Simulation summary

trigonal CsTiO6Br (P312) (fixed CsTiO6I cell) was studied in r2SCAN (remark: without LO-TO splitting), where its ω_max(Γ) equals 659 cm^-1.

Within HSE06, monoclinic Si2SnGe (Cc) (ε = +2% along [001], all other strain components zero) (remark: without LO-TO splitting) is found to have an ω_max(Γ) of 474 cm^-1.

Within GLLB-SC, trigonal SnCd2Zn3Te6 (P3m1) is found to have a directional harmonic mean hole mass ⟨1/m_h*⟩⁻¹ of 0.563 mₑ.

Within LDA, cubic Sc2IrZn (Fm-3m) is found to have a formation energy from the elements of -0.7 eV/atom.

Within r2SCAN, Sc3HfZr2Ni6 (C2/m) (-1% biaxial strain in the (001) plane) (remark: without LO-TO splitting) is found to have an ω_max(Γ) of 254 cm^-1.

Within PBEsol, monoclinic Sc3GaN4 (C2/m) (remark: without LO-TO splitting) is found to have an ω_max(Γ) of 642 cm^-1.

Within r²SCAN+SOC, cubic TaCu2In (Fm-3m) ((110)-plane biaxial strain: +1%) is found to have a DOS within ~0.2 eV of E_F of 0.437 states/eV per atom and a mean Fermi speed of 3.517 10⁵ m/s.

cubic HfPd3 (Pm-3m) was studied in PBEsol (remark: without LO-TO splitting), where its ω_max(Γ) equals 205 cm^-1.

hexagonal SrAuBi (P63/mmc) was studied in optB88-vdW, where its lowest zone-centre optic mode frequency (negative when imaginary) equals -36.31 cm^-1.

Within HSE12, SnSTe (F-43m) (remark: doubtful) is found to have a calculated min. direct gap of 0.683 eV.

YHfIr2Al (I-4m2) (on the lattice of YTiIr2Al) was studied in r²SCAN+rVV10, where its calculated bandgap energy equals 0.0 eV.

When GeO2 (P42/mnm) is measured, the volume is 9.21 Å³/atom (diffraction). Within SCAN+rVV10, pyrite-type GeO2 is found to have an atomic volume of 9 Å^3/atom.

Bi4Se2S (R-3m) (at 3 GPa) was studied in rVV10, where its DOS within ~0.2 eV of E_F equals 0.116 states/eV per atom.

Within PBEsol, tetragonal MgTiZr2C (P4/mmm) (fixed MgScZr2C cell) is found to have a DOS within ~0.2 eV of E_F of 0.619 states/eV per atom, a direction-averaged Drude plasma frequency of 3.396 eV, an in-plane Drude plasma frequency of 3.352 eV, a Drude plasma energy ħω_p along the c axis of 3.482 eV, a ρ × λ (directional average) of 15.98 10⁻¹⁶ Ω m² and an in-plane ρ_0 × λ (⊥ c) of 17.04 10⁻¹⁶ Ω m².

monoclinic WMoSiGe3 (Cm) (ε_[100] = +0.5%, uniaxial) was studied in r2SCAN (remark: without LO-TO splitting), where its ω_max(Γ) equals 348 cm^-1.

Within optPBE-vdW, Mg3CdS4 (R-3m) is found to have a formation energy from the elements of -1.4 eV/atom.

Within PET-OMat-S (machine-learned potential), NbTiSi (Fmmm) is found to have a Hill shear modulus of 88.33 GPa, a Young's modulus (Voigt–Reuss–Hill average) of 223.7 GPa, a Voigt-Reuss-Hill Poisson ratio ν_VRH of 0.266, a v_L (polycrystal) of 6.912 km s⁻¹, an aggregate shear-wave velocity V_S of 3.902 km s⁻¹ and a Debye temperature Θ_D from the average sound velocity of 511.6 K.

Within PET-OMat-S (machine-learned potential), tetragonal Ta4N3 (I4/mmm) (ε_[001] = +0.8%, uniaxial) (remark: without LO-TO splitting) is found to have an ω_max(Γ) of 606 cm^-1.

Within HSEsol+SOC, trigonal Cd2HgZn3S6 (P3m1) ((10-10)-plane biaxial strain: +2%) is found to have a calculated min. direct gap of 1.561 eV.

Within r²SCAN+rVV10, monoclinic GeSbTe3 (P21/m) is found to have an atomic volume of 30 Å^3/atom.

tetragonal ZrTi2TaGe2 (P4mm) was studied in PET-OMat-S (machine-learned potential), where its formation energy from the elements equals -0.6 eV/atom.

hexagonal BaCd2 (P6/mmm) was studied in PET-OMat-S (machine-learned potential) (remark: doubtful: it relaxed to a cell whose proportions differ from the given one's by over 8%), where its bulk elastic modulus equals 25 GPa.

Within PBEsol0, rhombohedral LiRhTe2 (R-3m) is found to have a calculated bandgap energy of 1.0 eV.

Within PBEsol, monoclinic Ba2Al3GaSe8 (Pm) is found to have a directional harmonic mean hole mass ⟨1/m_h*⟩⁻¹ of 0.816 mₑ, a Hill shear modulus of 17.29 GPa, a Young's modulus (Voigt–Reuss–Hill average) of 43.66 GPa, a highest zone-center phonon frequency of the computed cell of 419.6 cm^-1, an excess enthalpy over a mechanical mixture of Cccm BaGa2Se4 and Cccm BaAl2Se4 of 0.516 meV per atom and a Voigt-Reuss-Hill Poisson ratio ν_VRH of 0.262.

monoclinic Sc2Te2Se (Cc) (sheared by +1.5% between the [010] and [001] axes) was studied in HSE06, where its calculated min. direct gap equals 1.342 eV, its strain energy E_s equals 0.719 meV per atom and its shear stress equals 0.544 GPa.

orthorhombic Ga4P2AsSb (Pmm2) was studied in PBEsol+D3(BJ)-ATM+SOC, where its directional harmonic mean hole mass ⟨1/m_h*⟩⁻¹ equals 0.117 mₑ.

Within PBEsol, tetragonal AgIn3As2Te2 (P-4m2) is found to have an atomic volume of 31 Å^3/atom.

Na2AgAuF8 (Fmmm) was studied in PBEsol, where its Hill shear modulus equals 17.32 GPa, its Young's modulus (Voigt–Reuss–Hill average) equals 44.28 GPa, its highest zone-center phonon frequency of the computed cell equals 574.5 cm^-1, its excess enthalpy over a mechanical mixture of I4/mcm NaAgF4 and I4/mcm NaAuF4 equals 0.848 meV per atom, its Voigt-Reuss-Hill Poisson ratio ν_VRH equals 0.278 and its v_L (polycrystal) equals 3.341 km s⁻¹.

Within HSE12, monoclinic YCuTeS (Cm) is found to have an atomic volume of 24 Å^3/atom.

Within r2SCAN, CsCl-type CoSi ((001)-plane biaxial strain: -0.75%) is found to have a lowest zone-centre optic mode frequency (negative when imaginary) of 295.9 cm^-1.

Within PBEsol, Ti2Ta2Ru (I4/mmm) (on the lattice of Ti2Mo2Ru) is found to have a lowest zone-centre optic mode frequency (negative when imaginary) of 111.0 cm^-1.

Within optPBE-vdW, Sb4Se3 (R-3m) is found to have a bulk elastic modulus of 32 GPa.